PBEsol+DMFT gives the (110) surface of Ba2CaFeO6 (Fm-3m) (8.7 Å film) a computed band gap of 0.00 eV.
SCAN+rVV10 gives substitutional Y on the Ti site in trigonal TiCoSi (P31m) (substituted fraction x = 1/9) (remark: doubtful: it includes the strain energy of another functional's geometry) a substitution energy of 1.48 eV.
vdW-DF2 predicts that orthorhombic NaMg2AlSe2S2 (Fmm2) (remark: doubtful: it relaxed to a cell whose proportions differ from the given one's by over 8%) has a bulk modulus of 43 GPa.
r²SCAN predicts that substitutional Mg on the Zn site in hexagonal Ti2TaZn6 (P6/mmm) (substituted fraction x = 1/18) has a lattice constant a of 7.356 Å, a lattice constant c of 2.908 Å, a mean distance from the doped site to its 3 nearest neighbours of 2.488 Å and a change in volume per atom of 1.372 %.
HSE gives substitutional Ga on the Zn site in monoclinic Cu2ZnAl2 (P2/c) (substituted fraction x = 1/6) a density of states within about 0.4 eV of the Fermi level of 0.185 states/eV per atom.
r²SCAN predicts that a (100) slab of tetragonal TaNb5W2 (I4/mmm) (4.6 Å thin film) has a mean distance to the nearest neighbour of 2.645 Å, a distance between the film's outermost nuclei of 2.206 Å and a shortest distance between two atoms of 2.595 Å.
HSE gives a neutral P vacancy (site 2 of 2) in KP2BiS6 (P21) (40-atom cell) a computed widest gap near the Fermi level of 1.592 eV, a computed gap between filled and empty levels of 1.592 eV, a net spin moment of the cell of 1 μB and a largest spin moment on one atom of 0.476 μB. Measurements on undoped KP2BiS6 (P21) find a band gap of 2.3 eV (powder, 295 K, UV-vis diffuse reflectance).
GGA-PBEsol gives a neutral Zr vacancy in tetragonal ZrNbGe2Sb2 (P4mm) (relative to the pure elements, supercell of 24 atoms) a formation energy of 3.82 eV.
r²SCAN+D3(BJ) gives monoclinic Hf2VSnSe8 (P2/m) (remark: not the ground state) a spin polarisation near the Fermi level of 52.11 % and a largest spin moment on one atom of 1.357 μB.
r²SCAN0 gives substitutional Br on the Cl site in rhombohedral KClF6 (R-3) (substituted fraction x = 1/4) a computed widest gap near the Fermi level of 5.345 eV and a computed gap between filled and empty levels of 5.345 eV.
r²SCAN predicts that trigonal HgZn3S2Se2 (P3m1) has a lattice constant a of 3.978 Å and a lattice constant c of 26.43 Å.
BEEF-vdW predicts that rhombohedral La8Ge3Se5 (R-3m) (remark: doubtful: it includes the strain energy of another functional's geometry) has a formation energy of -1.60 eV/atom.